At the PBE+U level, Gd3TiSb5 (P63/mcm) shows a ΔHf of -0.8 eV per atom.
According to PBE+D3(BJ), monoclinic Cl4MgZn (No. 10) (lattice parameters set to CdZnCl4 values) has a lowest optical-branch frequency at the BZ center (negative for an imaginary mode) of 85.74 cm⁻¹, a mean electronic dielectric constant ε∞ of 3.108 and a direction-averaged n(0) of 1.763.
At the PBE level, tetragonal Hf2KLaO6 (No. 123) shows a cell volume per atom of 14 Å³ per atom.
At the r2SCAN level, Nb (Im-3m) shows a cell volume per atom of 18 Å³ per atom. Measurements on Nb (Im-3m) find a volume of 17.98 Å³/atom (diffraction).
At the LDA level, 1T-Se2Zr (No. 164) (lattice parameters set to SnSe2 values) shows a calculated E_gap of 0.0 eV. Experimentally, unstrained Se2Zr (P-3m1) has an optical gap of 1.2 eV (nominal composition, actually Se-deficient, optical measurements).
At the GLLB-SC level, monoclinic MgO2Zn (No. 6) ((010) biaxial strain, ε = +2%) shows a calculated E_gap of 3.7 eV. Measurements on MgO2Zn (alloy, P63mc) find a band gap of 4.5 eV (film).
At the AM05 level, orthorhombic NiPdRu (No. 42) (remark: doubtful: it includes the strain energy of another functional's geometry) shows a ΔHf of 0.4 eV per atom.
According to Tersoff (force field), trigonal GeSi2 (No. 164) ((0001) biaxial strain, ε = +1%) (remark: without LO-TO splitting) has a highest-frequency Γ mode without LO–TO splitting of 514 cm⁻¹.
According to HSE06, BiPSTe2 (R3m) (remark: doubtful: the gap is so narrow that the bands may be crossed or inverted) has a calculated E_gap of 0.1 eV.
According to PBE, rhombohedral AlLa3O6 (No. 148) has a ΔHf of -3.3 eV per atom.
According to PET-OMat-S (machine-learned potential), tetragonal I6Na2Pd (No. 139) (remark: without LO-TO splitting) has a highest-frequency Γ mode without LO–TO splitting of 208 cm⁻¹.
At the PBEsol level, orthorhombic GaHgInSe4 (No. 39) shows a calculated E_gap of 0.2 eV.
According to GW (G₀W₀@PBE), cubic perovskite Br3CsPb (+1% [110] uniaxial strain) has a calculated lowest direct band-gap energy E_dir of 2.397 eV.
At the PBE level, Au3In3N2Bi2 (P4mm) shows a ΔHf of 0.4 eV per atom.
According to PBE, hexagonal AgNiO2 (No. 194) (lattice parameters set to AuNiO2 values) has a DOS within ~0.2 eV of EF of 0.522 states/eV per atom, a spin polarization near EF of 72.66 % and a largest local spin magnetic moment μ_spin of 0.722 Bohr magnetons. Measurements on unstrained AgNiO2 (2H delafossite, charge-ordered tripled cell, P6322) find an ordered moment of 1.552 μB (for Ni, 4 K, neutron powder diffraction).
At the PBEsol level, LiBGeO4 (I-4) (+1.2% biaxial strain in the (001) plane) (remark: without LO-TO splitting) shows a highest-frequency Γ mode without LO–TO splitting of 918 cm⁻¹.
At the r2SCAN level, D019 GaTi3 (No. 194) (-1.5% [11-20] uniaxial strain) shows a cell volume per atom of 16 Å³ per atom. Experimentally, unstrained GaTi3 (P63/mmc) has a volume of 16.54 Å³/atom (diffraction).
According to r2SCAN+D3(BJ)-ATM, trigonal SSeSi (No. 156) (under +2.25% shear between [1-100] and [0001]) (remark: without LO-TO splitting) has a highest-frequency Γ mode without LO–TO splitting of 524 cm⁻¹.
According to r2SCAN, trigonal C2Ge2PbSi3 (No. 156) has a lowest optical-branch frequency at the BZ center (negative for an imaginary mode) of 55.57 cm⁻¹.
At the PBEsol level, monoclinic AgAl3 (No. 12) ((001) biaxial strain, ε = +0.8%) shows a cell volume per atom of 16 Å³ per atom.
At the PBEsol level, orthorhombic Cr2NbO8Ti (No. 65) shows a magnetic moment of 0.4 μB per atom.
According to PBE, HfVSi2 (R-3m) has a DOS within ~0.2 eV of EF of 0.837 states/eV per atom and a mean carrier speed at the Fermi energy of 2.703 10⁵ m/s.
At the PET-OMat-S (machine-learned potential) level, tetragonal AlC2GaSc6 (No. 123) shows a bulk modulus of 98 GPa.
At the LDA level, tetragonal CsKMgSe2 (No. 115) (under 4.5 GPa) shows a me* of 0.38 m₀.
At the PET-MAD-S 1.6 (machine-learned potential) level, lonsdaleite (C) (No. 194) (remark: without LO-TO splitting) shows a highest-frequency Γ mode without LO–TO splitting of 1268 cm⁻¹. When C (diamond, Fd-3m) is measured, the highest zone-centre phonon is 1332 cm⁻¹ (single crystal, Raman).
At the PBE+D4 level, a 2D sheet of In2SSe (biaxial strain ε∥ = +1.5%) (remark: doubtful) shows an ionization energy of 6.0 eV.
At the PET-OMat-S (machine-learned potential) level, rhombohedral FeNiO3 (No. 148) ((10-10) biaxial strain, ε = +2%) shows a strain energy Es of 5.654 meV atom⁻¹ and a mean in-plane stress (negative in compression) of 4.245 GPa.
According to PW91, NaBiSe2 (R-3m) has a me* of 0.17 m₀.
At the PBEsol level, orthorhombic CRe2SiY (No. 63) (+1.5% [100] uniaxial strain) shows a lattice parameter a of 3.973 Å, a b lattice parameter of 10.75 Å, a cell parameter along the c axis of 7.193 Å, a theoretical density of 10.84 g cm⁻³, an average nearest-neighbour interatomic distance of 2.191 Å and a minimum first-shell coordination distance d_min of C of 1.929 Å.
At the PBE level, orthorhombic BaO6PbSn2 (No. 38) ((001) biaxial strain, ε = +3%) (remark: doubtful: the gap is so narrow that the bands may be inverted) shows a me* of 0.21 m₀.
According to PET-OMat-S (machine-learned potential), Mg3Y2In3 (P-6m2) has a cell volume per atom of 28 Å³ per atom.
At the rev-vdW-DF2 level, trigonal HfS4Sn (No. 164) (remark: without LO-TO splitting) shows a highest-frequency Γ mode without LO–TO splitting of 344 cm⁻¹.